Within PBE+U, monoclinic MgTi2P2O10 (#14) is found to have a theoretical widest gap in the density of states around EF of 3.599 eV and a theoretical energy gap between occupied and unoccupied states of 3.599 eV. As measured, it has a band gap of 3.37 eV (powder, diffuse reflectance).
Within DFT-PBE, Al substituting for Si (next to 4 N) in Y2Si3N4O3 (P-421m) (1 in 12) is found to have a theoretical widest gap in the density of states around EF of 2.994 eV and a theoretical energy gap between occupied and unoccupied states of 0.000 eV.